Simulation summary

compound & symmetry & system & measured & method & result \\
\hline
TaAl$_{2}$ intermetallic & P6$_{4}$22, No. 181 & - & - & hybrid DFT (HSE06) & cell volume per atom 16.7 Å³ per atom \\
MgAgAs-type TiPtGe & - & uniaxial strain ε = -0.75% along [110] & - & DD-RSH-CAM & theoretical minimum direct energy gap 2.416 eV \\
Hf2RhPd3 & P4mm & - & - & DFT-PBEsol & density of states within about 0.2 eV of the Fermi energy 0.661 states/eV per atom \\
Cs3SO4H & P-43m & +1% uniaxial strain along [111] & - & DD-PBE0 & theoretical band gap 5.55 eV \\
ZnPb$_{3}$Se$_{2}$Te$_{2}$ & R3m, No. 160 & - & - & hybrid DFT (HSE06) & theoretical band gap 1.05 eV \\
Sr$_{2}$LuFeO$_{6}$ (strontium lutetium iron oxide) & Fm$\bar{3}$m, No. 225 & - & - & r2SCAN50 & magnetic moment 0.30 Bohr magnetons per atom \\
CrWMo$_{2}$C$_{2}$N$_{2}$ & P$\bar{3}$m1, No. 164 & - & - & DFT-PBEsol & cell volume per atom 9.5 Å³ per atom \\
L12 Ni$_{3}$Sn & Pm$\bar{3}$m, No. 221 & uniaxial strain ε = +1.2% along [001] & unstrained Ni3Sn (Pm-3m): volume 13.03 Å³/atom (diffraction) & DFT (r2SCAN) & cell volume per atom 12.6 Å³ per atom \\
Ca$_{3}$V$_{2}$O$_{8}$ (calcium vanadium oxide) & C2, No. 5 & - & - & DFT (r2SCAN) & m$_{e}$* 2.52 mₑ \\
SrInAlS$_{4}$ (strontium indium aluminum sulfide) & P4/nbm, No. 125 & - & - & SCAN0 & theoretical minimum direct energy gap 4.583 eV \\
ZnS (zinc sulfide) & P6$_{3}$mc, No. 186 & at 10 GPa & ZnS (sphalerite, F-43m): band gap 3.8 eV (p-type) & hybrid DFT (HSE06) & theoretical minimum direct energy gap 3.909 eV \\
Cd$_{2}$Zn$_{3}$S$_{2}$Te$_{3}$ & R3m, No. 160 & (0001) biaxial strain, ε = +1% & - & DFT (r2SCAN) & energy relative to the unstrained structure 1.503 meV atom⁻¹; mean biaxial stress (tension positive) 0.967 GPa \\